Computed values

GeNb<sub>3</sub>O<sub>3</sub>Br<sub>8</sub>F (P1)
functional: G0W0 with spin-orbit coupling
theoretical energy band gap: 1.91 eV

titanium aluminum carbide 312 MAX phase
functional: DFT (r2SCAN)
compression modulus: 168 GPa
experiment: bulk modulus = 165 GPa (295 K)

phospham (P2<sub>1</sub>2<sub>1</sub>2<sub>1</sub>)
functional: hybrid DFT (HSE06)
theoretical minimum direct band gap: 6.21 eV

ordered InAs<sub>0.5</sub>P<sub>0.5</sub>(100) (P-4m2)
functional: r²SCAN+rVV10
specific surface energy: 0.76 J m⁻²

Nb<sub>2</sub>BAs (P6<sub>3</sub>/mmc), spin-orbit: if heavy
functional: DFT (r2SCAN)
phonon-limited resistivity at 300 K along the most conductive direction (r2SCAN, with any spin-orbit correction): 20.01 μΩ-cm
resistivity anisotropy ρ<sub>max</sub>/ρ<sub>min</sub> (r2SCAN, with any spin-orbit correction): 2.22
ρ<sub>ph</sub>(77 K) from Ziman's formula (r2SCAN, with any SOC correction): 2.92 μΩ-cm
d ln ρ<sub>e</sub>-ph/dT at T = 300 K (r2SCAN, SOC-corrected where applicable): 0.428 % per K
electron transport relaxation time τ<sub>tr</sub> at 300 K (Drude model, r2SCAN, incl. any SOC correction): 16.0 fs
unscreened plasma frequency (r2SCAN, spin-orbit corrected where applicable): 3.11 eV

CH<sub>2</sub>O<sub>2</sub>F<sub>2</sub>·HF (P-1)
functional: HSE06+D3
remark: relaxed again to an a axis 8% longer than its try's
frequency of the most intense Raman mode above 50 cm⁻¹ calculated with HSE06: 3251 cm⁻¹
absolute Raman efficiency of the dominant line above 50 cm⁻¹ at the HSE06 level: 45.3 10⁻⁹ per cm and steradian
sum of HSE06 scattering efficiencies of all Raman peaks above 50 cm⁻¹ excluding longitudinal optical phonons: 109.4 10⁻⁹ per cm and steradian
strongest-peak-to-total Raman area ratio A<sub>peak</sub>/A<sub>total</sub> (HSE06): 41 %
frequency of the highest optical mode at Γ calculated with the HSE06 hybrid functional, neglecting LO–TO splitting: 3496 cm⁻¹

PrFeO<sub>4</sub> (Cmc2<sub>1</sub>)
functional: DFT (r2SCAN)
remark: 4f moments left out
net spin moment: 0.00 Bohr magnetons per atom

Zn<sub>3</sub>TiSn<sub>2</sub>N<sub>6</sub> (Pmc2<sub>1</sub>)
functional: DFT (r2SCAN)
ρ<sub>calc</sub>: 6.06 g/cm³
signed distance to the hull of all other phases (positive above): 11 meV per atom
cohesive energy per atom: 4.10 eV per atom

Gd<sub>3</sub>AsO<sub>3</sub> (C2/m)
functional: DFT (r2SCAN)
net spin moment: 0.00 Bohr magnetons per atom

Ba11SnSiAs8 (Iba2)
functional: hybrid DFT (HSE06)
theoretical energy band gap: 0.90 eV

NbVTe<sub>2</sub>Cl<sub>6</sub>O<sub>2</sub>F<sub>8</sub> (Pm)
functional: DFT (r2SCAN)
formation energy per atom: -2.06 eV per atom

GaGe<sub>2</sub> (I4<sub>1</sub>/amd), wavelength: 830, thickness: 10
functional: DFT (r2SCAN)
colour coordinate b*: 1
CIE 1976 a,b chroma: 12
solar absorptance α<sub>s</sub> (flat surface): 48 %
visible light transmittance of a film 10 nm thick: 58 %
bandwidth of hyperbolic dispersion: 0.00 eV
difference in reflectivity between polarization directions at a wavelength of 830 nm: 14 points